| Formula | Symmetry | System | Functional | Result | observed |
|---|---|---|---|---|---|
| SrVO<sub>2</sub>H | P4/mmm | - | r²SCAN | cell length a 3.946 Å; unit-cell edge length c 3.651 Å | a = 3.929, c = 3.657 Å |
| EuIrAl<sub>4</sub>Si<sub>2</sub> | P4/mmm | Mn incorporated on the Ir sublattice, 1-in-4 replacement | GGA-PBEsol | cell length a 4.130 Å; unit-cell edge length c 8.256 Å; average distance from the dopant site to its 8 nearest neighbors 2.420 Å; lattice volume change on a per-atom basis -0.928 % | - |
| HfZrCS | P6<sub>3</sub>mc | Br incorporated on the S sublattice, 1-in-8 replacement | r²SCAN | cell length a 3.410 Å; unit-cell edge length c 12.20 Å; average distance from the dopant site to its 6 nearest neighbors 2.777 Å; lattice volume change on a per-atom basis 1.173 % | - |
| hexagonal gadolinium(III) oxide | P-3m1 | Ru incorporated on the Gd sublattice, 1-in-12 replacement | GGA-PBEsol | cell length a 3.659 Å; unit-cell edge length c 5.857 Å; average distance from the dopant site to its 7 nearest neighbors 2.306 Å; lattice volume change on a per-atom basis -1.934 % | - |
| BaCu<sub>2</sub>O<sub>2</sub> | I4<sub>1</sub>/amd | - | HSE06 | cell length a 5.753 Å; density ρ 5.908 g/cm3; mean nearest-neighbor separation 1.998 Å; mean Ba–neighbor distance (6 nearest neighbors) 2.795 Å | a = 5.722, c = 10.064 Å (diffraction) |
| Ge | I4/mmm | - | r²SCAN | cell length a 3.454 Å; unit-cell edge length c 3.116 Å; density ρ 6.490 g/cm3; mean nearest-neighbor separation 2.897 Å; mean Ge–neighbor distance (14 nearest neighbors) 3.087 Å | Ge (diamond, Fd-3m): density = 5.32 g/cm³ (298 K) |
| TiRhCu | I4mm | - | r²SCAN | cell length a 3.159 Å; unit-cell edge length c 8.268 Å | - |
| Ga<sub>7</sub>N<sub>3</sub>P<sub>4</sub> | Cm | Pb incorporated on the Ga sublattice (site 4 of 7), 1-in-21 replacement | r²SCAN | cell length a 6.250 Å; unit-cell edge length b 3.608 Å; unit-cell edge length c 20.83 Å; average nearest-neighbor distance at the doped site 2.193 Å; lattice volume change on a per-atom basis 2.571 % | - |
| wurtzite-derived Zn<sub>3</sub>MoN<sub>4</sub> | - | W incorporated on the Mo sublattice, 1-in-4 replacement | r²SCAN | cell length a 6.503 Å; unit-cell edge length b 5.625 Å; unit-cell edge length c 5.299 Å; average distance from the dopant site to its 4 nearest neighbors 1.871 Å; lattice volume change on a per-atom basis 0.172 % | - |
| AuAg<sub>6</sub>In<sub>2</sub> | C2/m | - | r²SCAN | cell length a 9.489 Å; unit-cell edge length b 4.148 Å; unit-cell edge length c 8.914 Å | - |
| Cu3Au-type TiPt<sub>3</sub> | - | Au incorporated on the Ti sublattice, doped with 11.1% gold | r²SCAN | cell length a 3.927 Å; average distance from the dopant site to its 12 nearest neighbors 2.845 Å; lattice volume change on a per-atom basis 0.440 % | - |
| AgAl<sub>7</sub> | Fm-3m | Pd incorporated on the Ag sublattice, 1-in-4 replacement | r²SCAN | cell length a 7.990 Å; average distance from the dopant site to its 12 nearest neighbors 2.785 Å; lattice volume change on a per-atom basis -1.079 % | - |
| In<sub>2</sub>Al<sub>4</sub>N<sub>5</sub>As | P3m1 | - | r²SCAN | cell length a 3.362 Å; unit-cell edge length c 16.95 Å | - |
| Sr<sub>2</sub>AuAl<sub>7</sub> | P4mm | Zn incorporated on the Al sublattice (site 1 of 5), 1-in-28 replacement | r²SCAN | cell length a 4.339 Å; unit-cell edge length c 11.48 Å; average distance from the dopant site to its 5 nearest neighbors 2.658 Å; lattice volume change on a per-atom basis -0.381 % | - |
| PtAgO2 | P2/m | - | r²SCAN | cell length a 6.245 Å; unit-cell edge length b 3.091 Å; unit-cell edge length c 6.356 Å | - |
| IrPdCuGa | F-43m | Li incorporated on the Ga sublattice, 1-in-8 replacement | r²SCAN | cell length a 5.984 Å; average distance from the dopant site to its 8 nearest neighbors 2.604 Å; lattice volume change on a per-atom basis -0.527 % | - |
| Mn<sub>2</sub>Fe<sub>2</sub>Co | Cm | - | GGA-PBEsol | cell length a 4.237 Å; unit-cell edge length b 2.443 Å; unit-cell edge length c 10.14 Å; density ρ 8.963 g/cm3; mean nearest-neighbor separation 2.434 Å; mean Fe–neighbor distance (12 nearest neighbors) 2.456 Å | - |
| GdPS | Pnma | - | GGA-PBEsol | cell length a 5.348 Å; unit-cell edge length b 5.307 Å; unit-cell edge length c 16.56 Å | a = 5.408, b = 5.362, c = 16.742 Å (diffraction, on the paper's own axes) |
| Sr<sub>6</sub>Rh<sub>2</sub>Ag | P-31m | Pd incorporated on the Rh sublattice, doped with 16.7% palladium | r²SCAN | cell length a 7.480 Å; unit-cell edge length c 7.272 Å; average distance from the dopant site to its 6 nearest neighbors 3.022 Å; lattice volume change on a per-atom basis 0.648 % | - |
| Pd<sub>3</sub>Au<sub>12</sub>In | P4/mmm | Ni incorporated on the Pd sublattice (site 1 of 2), 1-in-6 replacement | r²SCAN | cell length a 4.102 Å; unit-cell edge length c 16.24 Å; average distance from the dopant site to its 12 nearest neighbors 2.839 Å; lattice volume change on a per-atom basis -0.689 % | - |
| Ca<sub>4</sub>Ni | R-3m | Zn incorporated on the Ni sublattice, 1-in-7 replacement | r²SCAN | cell length a 7.940 Å; unit-cell edge length c 9.720 Å; average distance from the dopant site to its 6 nearest neighbors 2.951 Å; lattice volume change on a per-atom basis 2.014 % | - |
| Cu<sub>2</sub>CdSiS<sub>4</sub> | Pmn2<sub>1</sub> | Ta incorporated on the Cd sublattice, 1-in-4 replacement | HSE06 | cell length a 7.617 Å; unit-cell edge length b 6.511 Å; unit-cell edge length c 6.241 Å; average distance from the dopant site to its 4 nearest neighbors 2.428 Å; lattice volume change on a per-atom basis -0.739 % | - |
| AgCd2InS4 | Cm | Zn substituting for Cd (site 2 of 2), 1 in 8 | r²SCAN | cell length a 15.12 Å; unit-cell edge length b 4.104 Å; unit-cell edge length c 7.154 Å; average distance from the dopant site to its 4 nearest neighbors 2.373 Å; lattice volume change on a per-atom basis -1.679 % | - |
| MgTiZn<sub>2</sub> | P4/mmm | - | r²SCAN | cell length a 4.365 Å; unit-cell edge length c 3.347 Å | - |